{"formula": "Nb2AlC2", "sg": "Immm", "case": "with the lattice vectors of ZrNb2C2", "xc": "MACE-MPA-0 (machine-learned potential)", "remark": "without LO-TO splitting", "highest-frequency Γ mode without LO–TO splitting [cm^-1]": 446}
{"formula": "AlZnMg4", "sg": "I422", "xc": "DFT (r2SCAN)", "crystal density [g/cm^3]": 2.593, "average nearest-neighbor distance [Å]": 2.789, "mean bond length between the Zn site and its 10 nearest neighbours [Å]": 2.831}
{"formula": "ReMoV2", "sg": "F-43m", "xc": "DFT-PBEsol", "E_f [eV atom⁻¹]": -0.24}
{"formula": "oxalonitrile", "sg": "Pbca", "case": "external pressure of 1 GPa", "xc": "rVV10", "lowest q = 0 optical phonon frequency ν_opt (minus sign if imaginary) [cm^-1]": 55.57}
{"formula": "Cu2GeSe3", "sg": "P31m", "xc": "AM05", "volume [Å³/atom]": 21.6, "measured": "Cu2GeSe3 (Cc): volume = 21.48 Å³/atom (293 K, diffraction)"}
{"formula": "Lu2C3N6", "sg": "C2/m", "xc": "hybrid DFT (HSE06)", "calculated energy band gap [eV]": 3.59}
{"formula": "InNaS2", "sg": "R-3m", "xc": "AM05", "E_f [eV atom⁻¹]": -0.96}
{"formula": "PtSrAs", "sg": "P6_3/mmc", "xc": "DFT (r2SCAN)", "ρ(300 K) [uOhm cm]": 50.6}